Computed values

CaNi4O8 (R-3m) | revPBE | net moment: 0.14 μB per atom
YMn3Nb3Ge6 (P6mm, hexagonal) | optB86b-vdW | net moment: 0.45 μB per atom
ilmenite-type MnNiO3, -2.4% biaxial strain in the (11-20) plane, other dimensions held | GGA-PBEsol | net moment: 0.20 μB per atom [experimental value: unstrained MnNiO3 (R-3): saturation moment per atom 0.088 μB (298 K, room temperature, not ground state)]
Na3Ba2VO6 (Fddd, orthorhombic) | PBE+U | net moment: 0.00 μB per atom
CoBC (P-6m2) | GGA-PBEsol | net moment: 0.55 μB per atom
spinel CdCr2Se4 | RPBE | net moment: 0.86 μB per atom [experimental value: saturation moment per atom 0.86 μB (spinel, 4.2 K)]
FeSn2 (Fmmm, orthorhombic), +2% uniaxial strain along [001], other dimensions held | GGA-PBE | net moment: 0.00 μB per atom
BiMn2SbO6 (R3), spins ferromagnetic | PBE+U | net moment: 0.80 μB per atom
CdFeBr4, sheet, on the lattice of MnFeBr4 | r²SCAN | net moment: 0.67 μB per atom
MnFe2Al (R-3m), +1% biaxial strain in the (11-20) plane | LDA | net moment: 0.00 μB per atom [experimental value: unstrained MnFe2Al (Fm-3m): saturation moment per atom 0.33 μB (spontaneous magnetisation)]
Mn3O4 (Fdd2, orthorhombic), -1.6% uniaxial strain along [001] | GGA-PBEsol | net moment: 0.00 μB per atom [experimental value: unstrained Mn3O4 (spinel, I41/amd): saturation moment per atom 0.2643 μB (single crystal, magnetometry)]
V2O2Se (I41md), at 4.5 GPa | GGA-PBEsol | net moment: 0.09 μB per atom
Mo3Fe3AlGe (Pm, monoclinic), +0.8% biaxial strain in the (010) plane | SCAN | net moment: 0.87 μB per atom
ilmenite TiFeO3 (R-3, rhombohedral), -1% uniaxial strain along [0001] | PBE+U | net moment: 0.80 μB per atom
CsCrP2Se7 (C2) | HSEsol | net moment: 0.27 μB per atom
Ca2Ni2Ta3O10 (Fmm2) | PBE+U | net moment: 0.12 μB per atom